{"compound": "GeSi4", "space_group": "C2/m", "system": "Bi(Ge), 1 in 6", "method": "revTPSS", "remark": "doubtful: it includes the strain energy of another functional's geometry", "energy of substitution [eV]": 1.73}
{"compound": "IrNiSi2", "space_group": "Pmm2", "system": "(110) surface plane, 8.9 Å film", "method": "DFT-PBEsol", "surface energy [J/m^2]": 1.33}
{"compound": "PtNiSi2", "space_group": "Pmc21", "system": "(110) surface plane, 8.8 Å film", "method": "DFT (LDA)", "mean nearest-neighbour distance [Å]": 2.278, "film thickness measured between the outermost atomic centers [Å]": 7.606, "closest atom–atom distance [Å]": 2.206}
{"compound": "wurtzite MgTe", "method": "DFT-PBEsol", "volume per atom [Å3/atom]": 33.3, "expt.": "volume 33.00 Å³/atom (diffraction)"}
{"compound": "In4TeSSe2", "space_group": "Cm", "system": "sheet, 2 layers", "method": "HSE06@PBE", "remark": "doubtful", "IP [eV]": 6.13}
{"compound": "ZrN", "space_group": "P63/mmc", "method": "revPBE", "electronic DOS in a window of about ±0.4 eV centered on the Fermi energy [states/eV per atom]": 0.272}
{"compound": "Ga3As2Sb", "space_group": "P3m1", "system": "S substituting for Sb (site 2 of 2), 1 in 6", "method": "DFT-r2SCAN", "unit-cell parameter a [Å]": 4.125, "lattice constant c [Å]": 20.02, "⟨d⟩ from the doped site to its 4 NNs [Å]": 2.487, "relative change in volume per atom [%]": -0.749}
{"compound": "MoN", "space_group": "P63/mmc", "system": "W(Mo) (site 1 of 2), under -0.8% of biaxial strain in the (0001) plane, 1 in 16", "method": "optB86b-vdW", "remark": "doubtful: it includes the strain energy of another functional's geometry", "energy of substitution [eV]": 0.24}
{"compound": "Ru", "system": "(0001) surface plane, 8.6 Å film", "method": "DFT (LDA)", "remark": "doubtful: it includes the strain energy of another functional's geometry", "surface energy [J/m^2]": 3.39}
{"compound": "Fe", "system": "(001) film, about 14 Å thick, with Co for the outermost Fe", "method": "DFT-PBEsol", "remark": "doubtful", "magnetic moment per atom [μB/atom]": 0.93}
{"compound": "monoclinic InTaO4", "system": "(001) surface plane, 10.3 Å film", "method": "DFT-HSE06", "IP [eV]": 7.83}
{"compound": "MnS", "space_group": "Fm-3m", "system": "(001) surface plane, 9.9 Å film", "method": "DFT (LDA)", "remark": "not the ground state", "electronic DOS in a window of about ±0.2 eV centered on the Fermi energy [states/eV per atom]": 0.791, "spin polarisation in the vicinity of the Fermi level [%]": -33.53, "largest local magnetic moment (spin contribution) [Bohr magnetons]": 3.716}
{"compound": "GaAl5As6", "space_group": "Pmm2", "method": "DFT-PBEsol", "calculated band-gap energy [eV]": 1.32}
{"compound": "GeBiInTe4", "system": "Pb(Bi) in a sheet, under +1% of biaxial strain in its plane, 1 in 4", "method": "DFT (LDA)", "remark": "doubtful", "vacuum work function [eV]": 5.32}
{"compound": "TiTaCN", "space_group": "R3m", "system": "(11-20) surface, 6.1 Å film", "method": "BLYP", "electronic DOS in a window of about ±0.2 eV centered on the Fermi energy [states/eV per atom]": 0.445}
{"compound": "KH2OBrCl2", "space_group": "Pc", "method": "RPBE", "remark": "doubtful: it includes the strain energy of another functional's geometry", "mixing energy relative to KH2OBr3 and KH2OCl3 in the Pc structure [meV/atom]": -58.92}
{"compound": "TiTa3NbC5", "space_group": "Imm2", "method": "PET-OMat-S (machine-learned potential)", "volume per atom [Å3/atom]": 11.1}
{"compound": "InSb", "system": "(110) surface plane, 9.2 Å film", "method": "DFT-PBEsol", "calculated band-gap energy [eV]": 0.70, "expt.": "bulk InSb (sphalerite, F-43m): band gap 0.17 eV (300 K, direct)"}
{"compound": "Pb4SnSe5", "space_group": "I4/mmm", "system": "(110) surface plane, 6.1 Å film", "method": "DFT-PBEsol", "IP [eV]": 4.17}
{"compound": "In5GaP6", "space_group": "P31m", "method": "HSE06@PBE", "calculated band-gap energy [eV]": 1.25}
{"compound": "wurtzite AlP", "space_group": "P63mc", "system": "(11-20) surface, 3.9 Å film", "method": "DFT-HSE06", "IP [eV]": 6.49}
{"compound": "Heusler Co2MnSi", "space_group": "Fm-3m", "system": "(110) surface plane, 5.8 Å film", "method": "DFT (LDA)", "remark": "doubtful", "electronic DOS in a window of about ±0.2 eV centered on the Fermi energy [states/eV per atom]": 0.860, "spin polarisation in the vicinity of the Fermi level [%]": 20.73}
{"compound": "alpha-cristobalite-like CO2", "system": "(100) surface plane, 8.2 Å film", "method": "DFT-PBE", "electron affinity (EA) [eV]": 4.25}
{"compound": "orthorhombic BaH2", "system": "(010) surface plane, 10.3 Å film", "method": "DFT-PBEsol", "surface energy [J/m^2]": 0.53}
{"compound": "P", "system": "Sb(P) in a sheet, 1 in 32", "method": "DFT-r2SCAN", "unit-cell parameter a [Å]": 3.291, "vertical height h between the lowest and highest atoms [Å]": 1.665, "⟨d⟩ from the doped site to its 3 NNs [Å]": 2.545, "relative change in area per atom [%]": 1.466}
{"compound": "LaNi2Ge2", "space_group": "I4/mmm", "system": "neutral Vac(La), 25-atom cell", "method": "DFT-PBEsol", "average outward breathing displacement of the defect's nearest neighbours [Å]": -0.002, "maximum host-atom displacement [Å]": 0.035}
{"compound": "Si4Ge3C", "space_group": "P-43m", "system": "neutral C vacancy, 32-atom cell, from the pure elements", "method": "PET-MAD-S 1.6 (machine-learned potential)", "defect formation energy [eV]": 0.90}
{"compound": "Sr2ZrTiO6", "space_group": "I4/m", "system": "(100) surface plane, 5.6 Å film", "method": "DFT (LDA)", "IP [eV]": 5.73}
{"compound": "HfZrTiN3", "space_group": "P3m1", "system": "V substituting for Hf, 1 in 4", "method": "DFT-PBEsol", "electronic DOS in a window of about ±0.4 eV centered on the Fermi energy [states/eV per atom]": 0.376, "spin polarisation in the vicinity of the Fermi level [%]": 5.43, "net spin magnetization integrated over the cell [Bohr magnetons]": 1.085, "largest local magnetic moment (spin contribution) [Bohr magnetons]": 0.967}
{"compound": "Ti2TaNbAl12", "space_group": "Pmmm", "system": "neutral Ta-on-Ti antisite, 32-atom cell, from the pure elements", "method": "DFT-PBEsol", "defect formation energy [eV]": 0.30}
{"compound": "CaKCO3F", "space_group": "P-6m2", "system": "Rb replacing K, 1 in every 4 substituted", "method": "PBE+D3", "remark": "doubtful: it includes the strain energy of another functional's geometry", "energy of substitution [eV]": 0.10}
{"compound": "Al4P3As", "space_group": "R3m", "system": "Te(P) (site 2 of 3), 1 in 12", "method": "DFT (LDA)", "remark": "doubtful: it includes the strain energy of another functional's geometry", "energy of substitution [eV]": 1.35}